Calculated properties

According to PBE, the (001) surface of FeGa3 (P42/mnm) (13.1 Å film) (remark: doubtful) has a specific surface energy of 1.75 J/m2. According to r2SCAN, a neutral S-on-Sn antisite in a sheet of SnS2 (36-atom cell) has a conduction band minimum below the vacuum level of 5.18 eV. According to LDA, Ti2NbN3 (Immm) has a D(E) averaged from about 0.4 eV below to about 0.4 eV above EF of 0.444 states/eV per atom. According to PET-OMat-S+D3(BJ) (machine-learned potential), YScGaN3 (Imm2) has an average volume per atom of 11.9 Å³/atom. At the r2SCAN level, substitutional Pb on the Ir site in LaIrGe (I41md) (1 in 10) shows a substitution energy E_sub of 1.36 eV. At the r2SCAN level, a free-standing 2D crystal of ordered PbS0.25Se0.5Te0.25 (remark: doubtful: it includes the strain energy of another functional's geometry) shows a heat of formation of -0.52 eV/atom. At the PBE level, In2GaSbAs2 (P3m1) shows a heat of formation of -0.23 eV/atom. At the r2SCAN level, the neutral N self-interstitial in Al6P5N (P31m) (36-atom cell) shows a net spin magnetization integrated over the cell of 1 Bohr magnetons and a highest spin magnetic moment among all atomic sites of 0.290 Bohr magnetons. According to r2SCAN, NiCu5 (010) (C2/m) (15.1 Å film) has a WF of 4.39 eV. At the PBE level, the neutral Ba vacancy in BaAg2As2 (I4/mmm) (25-atom cell) shows an average outward movement of the atoms coordinating the defect site of -0.053 Å and a displacement d_max of the most displaced host atom of 0.142 Å. At the r2SCAN+rVV10 level, a free-standing 2D crystal of r-boron nitride (R3m) (3 layers) shows a computed minimum vertical band gap of 5.074 eV. Measurements on BN (hexagonal layered, P63/mmc) find a smallest direct gap of 6.36 eV (film, 300 K, photocurrent excitation spectroscopy). At the PET-OMAD-S (machine-learned potential) level, La2Bi (I4/mmm) shows an average volume per atom of 33.1 Å³/atom. At the BLYP level, Ni3Au2Ag3Sn4 (P2/m) shows a heat of formation of 0.14 eV/atom. At the CHGNet 0.3.0 (machine-learned potential) level, a (001) slab of osbornite (titanium nitride) (6.4 Å film) shows a specific surface energy of 0.85 J/m2. According to r2SCAN, a neutral C-on-Ge antisite in Si2CGe (R3m) (28-atom cell) has a D(E) averaged from about 0.4 eV below to about 0.4 eV above EF of 0.118 states/eV per atom. According to HSE06, a sheet of Pt4TeS3Se4 has a computed bandgap energy of 2.00 eV.